Crystal & Symmetry & Case & Functional & Remark & Result & expt. \\
\hline
MgBeCd2Te4 & Cm & (010) surface, film 11.0 angstroms in thickness & BLYP & - & electron affinity 3.36 eV & - \\
NbNiCuAl & F-43m & neutral Ni-site vacancy, 32-atom simulation cell, with respect to the elemental phases & r²SCAN+rVV10 & - & formation energy E_f 1.64 eV & - \\
ErTiSi & P4/nmm & - & r²SCAN+SOC & - & average DOS within approximately ±0.2 eV of the Fermi level 1.335 states/eV per atom; largest local magnetic moment (spin contribution) 2.600 μB; largest absolute orbital contribution to an atom's magnetic moment 2.254 μB & ordered moment = 8.4 μB (for Er, 2 K, neutron powder diffraction) \\
BaAu2SiSe4 & I222 & neutral Se-site vacancy, 32-atom simulation cell, with respect to the elemental phases & rev-vdW-DF2 & doubtful: it includes the strain energy of another functional's geometry & formation energy E_f 1.39 eV & - \\
MnPd6Al & P4/mmm & - & DFT (PBEsol) & - & average DOS within approximately ±0.4 eV of the Fermi level 0.806 states/eV per atom; spin polarisation near the Fermi level 9.70 %; largest local magnetic moment (spin contribution) 3.795 μB & - \\
MgTaRh2 & P4/mmm & (110) surface, film 10.7 angstroms in thickness & DFT (PBEsol) & - & specific surface energy 2.02 J m⁻² & - \\
Hf3V3Ag4 & Amm2 & - & MACE-MPA-0 (machine-learned potential) & - & average volume per atom 17.7 Å^3/atom & - \\
Hg2CuTi-type Mn2CoGa & - & Mn-site Ag (next to 4 Co and 4 Mn), site fraction 1/16 & DFT (PBEsol) & doubtful & average DOS within approximately ±0.4 eV of the Fermi level 0.641 states/eV per atom; spin polarisation near the Fermi level 34.56 %; total spin moment m_s of the cell 10.61 μB; largest local magnetic moment (spin contribution) 2.688 μB & - \\